Simulation summary

[GGA-PBE] gallium monophosphide(110), thickness t = 7.8 Å: calculated bandgap energy = 1.31 eV; vs experimental value: bulk GaP (zincblende, F-43m): band gap = 2.3 eV (300 K)
[HSE] cadmium tetraphosphide (P2_1/c, no. 14) (remark: doubtful: the step to a band edge, which was taken from another method's bands, may not hold here): calculated bandgap energy = 0.86 eV; vs experimental value: band gap = 0.91 eV
[PBE0@PBE] BiSbSeTe2 (R3m, no. 160), nanosheet, 1 monolayer: calculated bandgap energy = 1.68 eV
[r²SCAN] WMo2Si6 (C222) (remark: doubtful: so small a gap may close between the k-points): calculated bandgap energy = 0.05 eV